1. MoCoB in Pnma, compare: mixture: RPBE volume calculated with the RPBE functional 10.39 Å3/atom, RPBE enthalpy of formation ΔHf at 0 K -0.423 eV per atom; vs lab value: volume = 10.26 Å³/atom (diffraction)